DFT results

thorium oxyselenide (ThOSe) (space group P4/nmm) / HSE06 hybrid DFT / calculated direct gap E$_{g}$^dir: 1.61 eV [measured: band gap 1.65 eV (single crystal, single-crystal optical absorption)]
RhSrP (space group P6$_{3}$/mmc) / r2SCAN meta-GGA / formation energy from the elements: -1.04 eV/atom